RbMgSb in Cmcm, #63 by HSE06 → calculated E$_{gap}$ 1.57 eV
LiLaBi$_{4}$O$_{12}$ in P2$_{1}$/m, #11 by HSE06 → calculated E$_{gap}$ 2.65 eV
KSrPaZrO$_{6}$ in P2$_{1}$, #4 by HSE06 → calculated E$_{gap}$ 5.39 eV
Ca$_{2}$SeS in P6$_{3}$/mmc, #194 by evGW0 → calculated E$_{gap}$ 4.41 eV
NaScTe$_{2}$ in R-3m, #166 by HSE06 → calculated E$_{gap}$ 1.46 eV [measured: band gap 1.2 eV (powder, optical absorption)]
Y$_{3}$As$_{5}$O$_{12}$ in I-43m, #217 by HSE06 → calculated E$_{gap}$ 4.60 eV
BaLu$_{2}$S$_{4}$ in Pnma, #62 by HSE06 → calculated E$_{gap}$ 2.60 eV
Bi$_{12}$CdO$_{20}$ in I23, #197 by r2SCAN → calculated E$_{gap}$ 0.00 eV